DFT results

Task: estimate the MACE-MPA-0 (machine-learned potential) result for trigonal Li-Pt-Au compound LiPt₂Au₉ (space group P-3m1) (remark: without LO-TO splitting).
Answer: maximum zone-center phonon frequency (no LO-TO splitting) 251 cm-1

Q: What does PBEsol give for antiperovskite Sc₃InN (uniaxial [110] strain of -3.6%, laterally clamped) (remark: without LO-TO splitting)?
A: The maximum zone-center phonon frequency (no LO-TO splitting) is 543 cm-1.

Task: estimate the MACE-MPA-0+D3(BJ) (machine-learned potential) result for Mg2Hf2GeO8 (space group C2) (remark: without LO-TO splitting).
Answer: maximum zone-center phonon frequency (no LO-TO splitting) 680 cm-1

Q: What does r²SCAN give for BeHg3S2Te2 (space group R3m) (remark: without LO-TO splitting)?
A: The maximum zone-center phonon frequency (no LO-TO splitting) is 582 cm-1.

Task: estimate the r²SCAN result for rhombohedral Na₃WO₃F₃ (space group R3) (uniaxial [0001] strain of +2.4%, laterally clamped) (remark: without LO-TO splitting).
Answer: maximum zone-center phonon frequency (no LO-TO splitting) 930 cm-1

Q: What does PET-OMat-S (machine-learned potential) give for cubic Mo-Cu compound Mo₃Cu (space group Pm-3n) (remark: without LO-TO splitting)?
A: The maximum zone-center phonon frequency (no LO-TO splitting) is 260 cm-1.

Q: What does MACE-MPA-0 (machine-learned potential) give for cubic tantalum nickel silicide TaNiSi (space group F-43m) ((001) plane strained biaxially by +2%) (remark: without LO-TO splitting)?
A: The maximum zone-center phonon frequency (no LO-TO splitting) is 311 cm-1.

Task: estimate the SevenNet-l3i5 (machine-learned potential) result for orthorhombic rubidium palladium selenide Rb₂Pd₃Se₄ (space group Fmmm) (with the lattice vectors of Cs₂Pd₃Se₄) (remark: without LO-TO splitting).
Answer: maximum zone-center phonon frequency (no LO-TO splitting) 207 cm-1

Task: estimate the HSE06 result for L12 AgCu₃ (space group Pm-3m) (remark: without LO-TO splitting).
Answer: maximum zone-center phonon frequency (no LO-TO splitting) 206 cm-1

Task: estimate the BEEF-vdW result for rhombohedral Bi (+1.5% [1-100] uniaxial strain) (remark: without LO-TO splitting).
Answer: maximum zone-center phonon frequency (no LO-TO splitting) 104 cm-1
Experiment gives unstrained Bi (rhombohedral (A7), R-3m) a highest zone-centre phonon of 98 cm⁻¹ (Raman).

Q: What does HSE06 give for LiTiTe2 (space group P-3m1) (remark: without LO-TO splitting)?
A: The maximum zone-center phonon frequency (no LO-TO splitting) is 286 cm-1.

Task: estimate the PBEsol result for orthorhombic tin lead germanide SnPbGe₂ (space group Pmc2₁) (remark: without LO-TO splitting).
Answer: maximum zone-center phonon frequency (no LO-TO splitting) 220 cm-1

Q: What does PET-OMAD-S (machine-learned potential) give for orthorhombic beryllium zinc sulfide BeZnS₂ (space group Pmn2₁) (remark: without LO-TO splitting)?
A: The maximum zone-center phonon frequency (no LO-TO splitting) is 584 cm-1.

Q: What does PBEsol give for CsLiHfBr4Cl2 (space group C2) (remark: without LO-TO splitting)?
A: The maximum zone-center phonon frequency (no LO-TO splitting) is 292 cm-1.

Task: estimate the PBEsol result for trigonal Mg₂Zn₂SSe₃ (space group P3m1) (+1% [11-20] uniaxial strain) (remark: without LO-TO splitting).
Answer: maximum zone-center phonon frequency (no LO-TO splitting) 365 cm-1

Task: estimate the PBEsol result for orthorhombic Ga₂SeTe₂ (space group Imm2) (remark: without LO-TO splitting).
Answer: maximum zone-center phonon frequency (no LO-TO splitting) 260 cm-1

Task: estimate the HISS+SOC result for tetragonal cesium magnesium antimonide CsMg₄Sb₃ (space group P4/mmm) (under an applied pressure of 2 GPa) (remark: without LO-TO splitting).
Answer: maximum zone-center phonon frequency (no LO-TO splitting) 294 cm-1

Task: estimate the PBEsol result for rhombohedral B₄PAs₂Sb (space group R3m) ((11-20) plane strained biaxially by +0.5%) (remark: without LO-TO splitting).
Answer: maximum zone-center phonon frequency (no LO-TO splitting) 771 cm-1

Q: What does r²SCAN give for Mg3CdO4 (space group Pmmm) (remark: without LO-TO splitting)?
A: The maximum zone-center phonon frequency (no LO-TO splitting) is 590 cm-1.

Task: estimate the HSE06 result for orthorhombic potassium platinum antimonide K₂PtSb₂ (space group Cmcm) (remark: without LO-TO splitting).
Answer: maximum zone-center phonon frequency (no LO-TO splitting) 214 cm-1

Q: What does PBEsol give for orthorhombic magnesium cadmium zinc selenide MgCdZn₃Se₅ (space group Imm2) (remark: without LO-TO splitting)?
A: The maximum zone-center phonon frequency (no LO-TO splitting) is 325 cm-1.

Q: What does MACE-MPA-0 (machine-learned potential) give for rhombohedral GeSi₈C (space group R3m) (under an applied pressure of 8 GPa) (remark: without LO-TO splitting)?
A: The maximum zone-center phonon frequency (no LO-TO splitting) is 680 cm-1.

Task: estimate the PBEsol result for hexagonal Mg-Sr-Cu compound MgSrCu₂ (space group P6₃/mmc) (remark: without LO-TO splitting).
Answer: maximum zone-center phonon frequency (no LO-TO splitting) 305 cm-1

Task: estimate the optB88-vdW result for Au2HgSiTe4 (space group I-42m) (remark: without LO-TO splitting).
Answer: maximum zone-center phonon frequency (no LO-TO splitting) 313 cm-1

Q: What does r²SCAN give for tetragonal lithium mercury bromide Li₂HgBr₄ (space group I-42m) (remark: without LO-TO splitting)?
A: The maximum zone-center phonon frequency (no LO-TO splitting) is 317 cm-1.

Q: What does PBEsol give for tetragonal magnesium titanium zirconium carbide MgTiZr₂C (space group P4/mmm) (remark: without LO-TO splitting)?
A: The maximum zone-center phonon frequency (no LO-TO splitting) is 606 cm-1.

Q: What does PBEsol give for hexagonal scandium rhodium boride ScRh₃B₂ (space group P6/mmm) (with the lattice vectors of YRh₃B₂) (remark: without LO-TO splitting)?
A: The maximum zone-center phonon frequency (no LO-TO splitting) is 604 cm-1.

Task: estimate the r²SCAN result for rhombohedral Cd₆HgSe₃Te₄ (space group R3m) (remark: without LO-TO splitting).
Answer: maximum zone-center phonon frequency (no LO-TO splitting) 189 cm-1

Q: What does r²SCAN give for vacancy-ordered double perovskite Cs₂SnBr₆ (remark: without LO-TO splitting)?
A: The maximum zone-center phonon frequency (no LO-TO splitting) is 207 cm-1.
When Cs2SnBr6 (Fm-3m) is measured, the highest zone-centre phonon is 222 cm⁻¹ (298 K, nu3 (t1u) mode).

Task: estimate the SevenNet-0 (machine-learned potential) result for magnetite (Fe3O4) (space group Fd-3m) (remark: without LO-TO splitting).
Answer: maximum zone-center phonon frequency (no LO-TO splitting) 561 cm-1
Experimentally, it has a highest zone-centre phonon of 664.9 cm⁻¹ (magnetite, A1g Raman mode, Lorentzian fit, Raman spectroscopy).

Task: estimate the PBEsol result for trigonal radium zinc fluoride Ra₂ZnF₆ (space group P-3m1) (with the lattice vectors of Ba₂ZnF₆) (remark: without LO-TO splitting).
Answer: maximum zone-center phonon frequency (no LO-TO splitting) 460 cm-1

Task: estimate the LDA result for NiAs-type TiS (remark: without LO-TO splitting).
Answer: maximum zone-center phonon frequency (no LO-TO splitting) 371 cm-1